Computed values

With r²SCAN, we obtain for orthorhombic Cr<sub>2</sub>HgSe<sub>3</sub>S (Imm2) a mean atomic volume of 22 Å³ per atom.

Measurements on SnSe (Fm-3m) find a volume of 27.27 Å³/atom (diffraction). With r²SCAN, we obtain for rock-salt SnSe (Fm-3m) a mean atomic volume of 27 Å³ per atom.